DFT results

- TiTaO₄ [Cmmm, No. 65], Sb(Ta) defect, 1-in-4 doping, with -1% equibiaxial strain parallel to (100), a {110} plane of the underlying tetragonal lattice: WC (remark: doubtful) density of electronic states g(E) within roughly 0.4 eV on either side of the Fermi level 0.316 states/eV per atom, spin polarization near E_F 14.65 %, total spin magnetic moment of the cell 0.601 μ_B, largest on-site spin moment 0.161 μ_B
- NaBiO2 [C2/c], (001) surface, 4.8 Å film: HSE06@PBE computed bandgap energy 3.63 eV
- rock-salt NaCl [Fm-3m]: WC computed width of the largest electronic gap close to E_F 5.083 eV, computed highest occupied to lowest unoccupied eigenvalue gap 5.083 eV; vs experiment: band gap 9.0 eV
- (0001)-oriented ordered Ba₀.₂Sr₀.₈ surface [R3̄m, No. 166], t_film = 17.2 Å: DFT (r2SCAN) density of electronic states g(E) within roughly 0.2 eV on either side of the Fermi level 1.783 states/eV per atom
- (100)-oriented D023 zirconium trialuminide surface, t_film = 6.0 Å: DFT (PBEsol) specific surface energy 1.88 J/m²
- TiSi₃C₄ [P3m1, No. 156]: DFT (PBE) lowest zone-center optical phonon frequency (negative if imaginary) 111.7 1/cm
- TaNbCN [Imm2]: PET-MAD-S 1.6 (machine-learned potential) G_H 157.1 GPa, VRH-averaged elastic modulus E 392.1 GPa, Voigt-Reuss-Hill Poisson ratio ν_VRH 0.247, v_L (polycrystal) 6.494 km s⁻¹, v_t (polycrystal) 3.761 km s⁻¹, Debye temperature from elastic constants 555.4 K
- (110)-oriented ordered In₀.₂₅Al₀.₇₅ surface [Pmmm, No. 47], t_film = 9.6 Å: DFT (PBE) (remark: doubtful) density of electronic states g(E) within roughly 0.2 eV on either side of the Fermi level 0.332 states/eV per atom
- FeNbO4 [Cmmm], (010) surface, 13.4 Å film: DFT (PBEsol) (remark: not the ground state; doubtful) density of electronic states g(E) within roughly 0.2 eV on either side of the Fermi level 0.251 states/eV per atom, spin polarization near E_F -25.67 %
- ScLa₂FeO₆ [R3̄, No. 148]: DFT (PBEsol) (remark: not the ground state; doubtful) crystallographic density D_x 6.309 g/cm³, mean nearest-neighbor separation 2.086 Å, cell length a 5.661 Å, lattice parameter c 13.50 Å
- BN [P-6m2], Si substituting for N (site 1 of 2), 1 in 24: MACE-MPA-0 (machine-learned potential) (remark: doubtful: it includes the strain energy of another functional's geometry) energy of substitution 8.26 eV
- La₅Sn₃I [P6₃/mcm, No. 193]: DFT (PBEsol) density of electronic states g(E) within roughly 0.4 eV on either side of the Fermi level 0.867 states/eV per atom
- SbGaSe2Te [R3m]: PBEsol+D3(BJ) density of electronic states g(E) within roughly 0.2 eV on either side of the Fermi level 0.164 states/eV per atom
- Zr₂Sc₄VTe₂ [Amm2, No. 38]: DFT (LDA) formation enthalpy -0.59 eV/atom
- silicon (Si), neutral V(Si) defect, 32-atom supercell, elemental reference states: DFT (PBEsol) (remark: doubtful: it includes the strain energy of another functional's geometry) defect formation enthalpy ΔH_f 3.85 eV; vs experiment: Si (Fd-3m): vacancy formation energy 3.6 eV (error 0.2 eV)
- Ga3PAs2 [P3m1], neutral O interstitial, under -0.75% of biaxial strain in the (0001) plane ({111} on the underlying cubic axes), 24-atom cell, from the pure elements: vdW-DF2 (remark: doubtful: it includes the strain energy of another functional's geometry) defect formation enthalpy ΔH_f -1.06 eV
- LiSbSe₂ [P4/nmm, No. 129], freestanding sheet, 1 monolayer: MACE-MPA-0+D3(BJ) (machine-learned potential) cleavage energy E_cl 0.65 J/m²
- ordered Al₀.₂In₀.₄Ga₀.₄Sb [P1, No. 1]: SevenNet-l3i5 (machine-learned potential) V/N 32.4 Å³ per atom
- TiNbSi₂ [Cmmm, No. 65]: DFT (PBEsol) lowest zone-center optical phonon frequency (negative if imaginary) 63.05 1/cm
- TiTaSi₄ [Amm2, No. 38], neutral Hᵢ defect, supercell of 30 atoms: DFT (PBEsol) density of electronic states g(E) within roughly 0.4 eV on either side of the Fermi level 0.425 states/eV per atom
- CoNi2Cu3 [Pmmm]: DFT (PBE) density of electronic states g(E) within roughly 0.2 eV on either side of the Fermi level 0.798 states/eV per atom, spin polarization near E_F -56.17 %, largest on-site spin moment 1.829 μ_B
- Sr2Ni2SiGe [Pmm2], neutral Si vacancy, 24-atom cell: DFT (PBEsol) average displacement of first-nearest-neighbor atoms away from the defect site 0.267 Å, greatest distance moved by any host atom 0.298 Å
- ordered Sn₀.₇₅Ge₀.₂₅S₁.₅Se₀.₅ [C2/m, No. 12]: DFT (LDA) crystallographic density D_x 4.838 g/cm³, mean nearest-neighbor separation 2.497 Å, cell length a 12.33 Å, cell parameter along the b axis 7.397 Å, lattice parameter c 7.095 Å, β angle of the conventional unit cell 124.3 °
- ordered Ge₀.₃Si₀.₇ [P1, No. 1], neutral Hᵢ defect, supercell of 30 atoms, under germanium-rich conditions: RPBE (remark: doubtful: it includes the strain energy of another functional's geometry) defect formation enthalpy ΔH_f 1.72 eV